According to SevenNet-l3i5 (machine-learned potential), inverse perovskite SnCa3O has an atomic volume of 22.8 Å³ per atom. In experiments on it, the volume is 22.59 Å³/atom (diffraction).
According to Stillinger-Weber (force field), CdTe (+0.5% [001] uniaxial strain) has an atomic volume of 34.5 Å³ per atom. In experiments on unstrained CdTe (F-43m), the volume is 34.01 Å³/atom (diffraction).
According to PET-MAD-S 1.6 (machine-learned potential), trigonal Zn2HgCd3Te6 in #156 has an atomic volume of 33.0 Å³ per atom.
According to SevenNet-0 (machine-learned potential), L10 FeNi in #123 (-1.6% [001] uniaxial strain) has an atomic volume of 11.3 Å³ per atom. Experimentally, unstrained FeNi (P4/mmm) has a volume of 11.49 Å³/atom (diffraction).
According to PBE, trigonal Sn2CuCoZr2 in #156 has an atomic volume of 19.2 Å³ per atom.
At the PBEsol level, rhombohedral FeScBi2O6 in #146 ((11-20) in-plane biaxial strain of +3%) shows an atomic volume of 13.4 Å³ per atom.
According to PET-MAD-S 1.6 (machine-learned potential), tetragonal GaYSrO4 in #107 (at 8 gigapascals) has an atomic volume of 11.9 Å³ per atom.
According to PBE, LiCuZrS3 in Cmcm (+1.5% biaxial strain in the (001) plane) has an atomic volume of 18.9 Å³ per atom.
At the PET-OMat-S (machine-learned potential) level, tetragonal Ga2Ir2Ce in #139 shows an atomic volume of 18.5 Å³ per atom.
At the SevenNet-l3i5 (machine-learned potential) level, tetragonal ordered Hf0.5Zr0.5O2 in #88 shows an atomic volume of 11.5 Å³ per atom.
At the PBEsol level, cubic InLaLi2 in #225 shows an atomic volume of 21.7 Å³ per atom.
According to rev-vdW-DF2, hexagonal BN has an atomic volume of 8.9 Å³ per atom. As measured, BN (P63/mmc) has a volume of 9.04 Å³/atom (diffraction).